First-principles data

Formula, Space group, System, Functional, Remark, Calculated electronic band gap [eV], lab value
tetragonal ordered Hf0.75Zr0.25O2, P-4m2, -3% biaxial strain in the (001) plane, HSE06@PBE, -, 6.36, -
trigonal Ga3PAs2, P3m1, +1.5% biaxial strain in the (0001) plane, HSE06@PBE, "doubtful: the k-mesh, or the interpolation on it, may be too coarse", 1.03, -
4H-silicon carbide, P63mc, -1% biaxial strain in the (0001) plane, GW (G0W0@PBE), -, 2.99, "unstrained SiC (4H polytype, P63mc): band gap = 3.26 eV"
Si3CGe2, P3m1, -1% biaxial strain in the (10-10) plane, DFT (PBEsol), -, 0.00, -
trigonal lithium indium telluride (LiInTe2), P3m1, +2.25% biaxial strain in the (0001) plane, B3LYP, -, 0.86, "unstrained LiInTe2 (chalcopyrite, I-42d): band gap = 1.46 eV"
sphalerite (zinc sulphide), -, +1.5% shear strain between [110] and [001], HSE06@PBE, -, 3.35, "unstrained ZnS (sphalerite, F-43m): band gap = 3.6 eV (at Γ)"
cubic perovskite barium zirconate, -, -, GW (G0W0@PBEsol), -, 4.68, band gap = 5.3 eV (cubic perovskite)
tetragonal MgLa2O4, I4/mmm, "+2.4% uniaxial strain along [110], other dimensions held", r²SCAN+rVV10, -, 2.91, -
orthorhombic Ge5Si, Imm2, -, r2SCAN meta-GGA, -, 0.65, -
wurtzite ZnTe, P63mc, -, GW (G0W0@PBE), -, 2.09, "ZnTe (P63mc): band gap = 2.3 eV (nanostructure, micro-photoluminescence of single nanowires at room temperature)"
NaCuTiN2, P-4m2, -, HSE06 hybrid DFT, -, 2.07, -
trigonal TiWCN, P3m1, -, HSE06 hybrid DFT, -, 0.00, -
tetragonal ordered Ba0.5Sr0.5Zr0.5Ti0.5O3, P42/m, -, B3LYP, -, 4.28, -
hexagonal ordered GaSe0.5S0.5, P-6m2, -, HSE06@PBE, -, 2.00, -
monoclinic GeSiN2O, Cm, -, HSE06@PBE, -, 4.93, -
hexagonal palladium(II) selenide (PdSe), P63/mmc, +1% uniaxial strain along [0001], DFT (PBE), -, 0.00, "PdSe (B34, P42/m): band gap = 0.2 eV (polycrystal, thermal gap, n-type)"
monoclinic YSc2In3N6, Cm, +2.4% biaxial strain in the (001) plane, HSE03, -, 2.03, -
hexagonal RbO, P63/mmc, -, DFT (PBEsol), -, 2.13, -
AlPSe2Te2, -, "sheet, on the lattice of AlVSe2Te2", DFT (PBEsol), -, 0.00, -
cubic K3TeF, Pm-3m, -2.4% biaxial strain in the (001) plane, HSE06@PBE, -, 3.47, -
rhombohedral magnesium germanium nitride (MgGeN2), R-3m, +1.6% uniaxial strain along [0001], GW (G0W0@PBE), -, 3.26, "MgGeN2 (Pna21): band gap = 4.28 eV (film, optical transmittance)"
BiSbS3, -, "ultrathin sheet, +1.6% biaxial strain in its plane", DFT (PBE), -, 1.14, -
hexagonal V4P2O, P-6m2, -, r2SCAN meta-GGA, -, 0.00, -
FeCo3, Pmm2, -1% biaxial strain in the (001) plane, TPSS, -, 0.00, -
monoclinic ordered Sn0.25Ge0.75Se, Cm, -, mBJ, doubtful: the gap is so narrow that the bands may be crossed or inverted, 0.11, -
LiCd, Pm-3m, at 1 GPa, DFT (PBE), -, 0.00, -
baddeleyite (zirconium dioxide), -, -, HSE06 hybrid DFT, -, 5.22, band gap = 5.5 eV
monoclinic ordered Sn0.25Si0.75O2, C2/m, "+2% biaxial strain in the (010) plane, other dimensions held", WC, -, 2.70, -
orthorhombic sodium selenate (Na2SeO4), Fddd, +0.8% uniaxial strain along [001], DFT (PBE), -, 3.40, -
monoclinic Ti4N4SO, Cm, +1.5% shear strain between [100] and [010], r2SCAN meta-GGA, -, 2.05, -
tetragonal ordered Zr0.5Hf0.5O2, P-4m2, -1% biaxial strain in the (001) plane, GW (G0W0@PBE), -, 5.95, -
trigonal Y3Si2Br, P-3m1, on the lattice of Y3Si2I, DFT-LDA, -, 0.00, -